Computed values

DFT (r2SCAN) gives the bismuth indium sulfide BiInS₂ in P2₁/m a bulk modulus K of 47 GPa. r2SCAN+rVV10 predicts that the potassium copper chloride K₂CuCl₅ in I4mm has a bulk modulus K of 21 GPa. r2SCAN+rVV10 gives the Li-Mg-Ga compound LiMgGa₂ in I4/mmm a bulk modulus K of 53 GPa. DFT-PBEsol predicts that cubic double perovskite WMgBa₂O₆ has a bulk modulus K of 135 GPa. Experiment gives it a bulk modulus of 137 GPa (powder, high-pressure equation of state). DFT (r2SCAN) gives the calcium aluminum germanide CaAl₂Ge₂ in P-3m1 a bulk modulus K of 64 GPa. DFT (r2SCAN) predicts that HfTh₂Rh₂Er₂O₁₂ in C2/m has a bulk modulus K of 189 GPa. DFT (r2SCAN) predicts that the Ti-Mn-Ni-Al compound TiMn₈Ni₉Al₁₈ in C2/m has a bulk modulus K of 123 GPa. DFT (r2SCAN) gives Sc3Fe7B2 in R-3m a bulk modulus K of 146 GPa. DFT (r2SCAN) predicts that PdGe₃₂Si₃₁ in P-43m has a bulk modulus K of 84 GPa. DFT (r2SCAN) predicts that FeRh4Ge2 in R-3m has a bulk modulus K of 204 GPa. r2SCAN+rVV10 gives SrTeS₃ in Pna2₁ a bulk modulus K of 32 GPa. DFT (r2SCAN) predicts that Ga₉As₈N in P1 has a bulk modulus K of 78 GPa.